crystal & symmetry & case & method & remark & result & lab value \\
\hline
Heusler Ni2TiGa & Fm-3m & - & MS2 & - & spin moment at the Ni site 0.00 μB; spin moment at the Ti site 0.00 μB & - \\
zinc-blende indium monoarsenide & - & - & revPBE+D3 & - & elastic tensor component C$_{33}$ 76.2 GPa; elastic tensor component C$_{44}$ 34.5 GPa; elastic tensor component C$_{66}$ 34.5 GPa & C44 39.59 GPa (zinc blende, 300 K) \\
cristobalite-type BPO4 & I-4 & on the r2SCAN structure & G0W0@r2SCAN & - & theoretical E$_{g}$ (direct) 11.52 eV & - \\
orthorhombic Cs2ZnGe3Se8 & P2_12_12_1 & - & PBE & - & lattice constant a 7.723 Å; unit-cell parameter b 13.803 Å; lattice parameter c 17.936 Å & a = 7.576, b = 12.619, c = 17.654 Å (293 K, diffraction, on the paper's own axes) \\
tetragonal erbium(III) phosphate & - & - & B3LYP & - & cell volume per atom 11.9 Å³ per atom & volume 11.73 Å³/atom (diffraction) \\
trigonal antimony(III) iodide & - & - & HSE06 & - & cell volume per atom 49.3 Å³ per atom & volume 42.20 Å³/atom (diffraction) \\
Li$_{2}$SO$_{4}$·H$_{2}$O & P2$_{1}$ & - & PBE & - & E$_{f}$ -1.64 eV atom⁻¹ & formation enthalpy -414.2 kcal/mol for Li2SO4(H2O) (298 K) \\
L12 Au$_{3}$Pd & Pm-3m & - & PBE & - & E$_{f}$ -0.07 eV atom⁻¹ & Au3Pd (alloy, Fm-3m): formation enthalpy -0.082 eV/atom (298 K, direct reaction calorimetry) \\
rock-salt strontium monoselenide & Fm-3m & - & PBEsol & - & E$_{f}$ -2.08 eV atom⁻¹ & formation enthalpy -385.8 kJ/mol (298 K) \\
rock-salt CrN & Fm-3m & - & revPBE & in its own antiferromagnetic order & net magnetization 0.00 μ_B/atom & - \\
B4C & Cm & on the r2SCAN structure & B3LYP & - & theoretical band gap E$_{g}$ 4.32 eV & B4C (R-3m): band gap 2.09 eV (optical measurements) \\
monoclinic zinc tungsten oxide & - & - & rev-vdW-DF2 & - & cell volume per atom 11.1 Å³ per atom & volume 11.07 Å³/atom (293 K, diffraction) \\
inverse spinel cobalt ferrite & Imma & - & RPBE & - & cell volume per atom 10.8 Å³ per atom & - \\
ZnCr2Se4 & Fd-3m & - & HSE06 & - & theoretical band gap E$_{g}$ 1.17 eV & optical gap 1.28 eV (spinel, optical measurement) \\
marokite (Mn$_{2}$CaO$_{4}$) & - & - & r2SCAN0 & - & spin moment at the Mn site 3.32 μB & ordered moment 3.6 μB (orthorhombic, for Mn, 4.2 K) \\
Zn$_{2}$MoO$_{7}$Te & P2$_{1}$ & - & r2SCAN0 & - & theoretical E$_{g}$ (direct) 5.97 eV & - \\
Ba$_{4}$Ga$_{4}$SnSe$_{12}$ (barium gallium tin selenide) & P-42$_{1}$c & - & B3LYP & - & E$_{f}$ -1.37 eV atom⁻¹ & - \\
Ba$_{2}$GdInSe$_{5}$ (barium gadolinium indium selenide) & Cmc2$_{1}$ & - & B3LYP & - & theoretical E$_{g}$ (direct) 2.38 eV & band gap 2.24 eV (diffuse reflectance) \\
Dy$_{2}$Ba$_{3}$P$_{4}$S$_{16}$ & Pbcn & at the r²SCAN equilibrium geometry & LC-ωPBE & 4f levels left out & theoretical E$_{g}$ (direct) 8.53 eV & - \\
Cs2SO4 & Pnma & - & revPBE & the highest of several in any direction & zone-center LO phonon frequency 1081 cm^-1 & - \\
manganese bismuth telluride & R-3m & - & vdW-DF3-opt2 & without LO-TO splitting & highest-frequency Γ mode without LO–TO splitting 146 cm^-1 & - \\
Ba2ZnWO6 & Fm-3m & - & vdW-DF2 & - & theoretical E$_{g}$ (direct) 2.97 eV & - \\
alpha-nickel sulphide & - & - & LAK & - & elastic tensor component C$_{33}$ 151 GPa; elastic tensor component C$_{44}$ 32.4 GPa; elastic tensor component C$_{66}$ 56.8 GPa & - \\
C15 Rh$_{2}$Lu & - & - & r2SCAN+D4 & - & lattice constant a 7.393 Å & a = 7.412 Å (C15 Cu2Mg type) \\
intermetallic Zr$_{2}$Ag & I4/mmm & - & r2SCAN+D3 & - & cell volume per atom 20.9 Å³ per atom & volume 21.08 Å³/atom (diffraction) \\
NaBO2 & R-3c & - & rev-vdW-DF2 & - & lattice constant a 11.942 Å; lattice parameter c 6.357 Å & a = 11.93, c = 6.46 Å \\
Ni2In-type GaPtMn & - & - & B3LYP & - & lattice constant a 4.403 Å; lattice parameter c 5.775 Å & a = 4.334, c = 5.583 Å (single crystal, 300 K, single-crystal X-ray diffraction) \\
Ba$_{2}$HgS$_{5}$ (barium mercury sulfide) & Pnma & - & rVV10 & - & cell volume per atom 28.0 Å³ per atom & volume 27.67 Å³/atom (293 K, diffraction) \\
intermetallic Nb$_{5}$Ga$_{3}$ & I4/mcm & - & optB88-vdW & - & E$_{f}$ -0.30 eV atom⁻¹ & formation enthalpy -212 kJ/mol (powder, high-temperature direct synthesis calorimetry) \\
γ-trisilicon tetranitride & - & - & rev-vdW-DF2 & - & lattice constant a 7.774 Å & a = 7.738 Å (spinel-type high-pressure modification) \\
C14 Mn$_{2}$Ta & - & - & revPBE & - & spin moment at the Ta site 0.04 μB; spin moment at the Mn site 1.08 μB & - \\
ulexite (NaCaB$_{5}$O$_{6}$(OH)$_{6}$·5H$_{2}$O) & - & - & LAK & - & E$_{f}$ -1.74 eV atom⁻¹ & - \\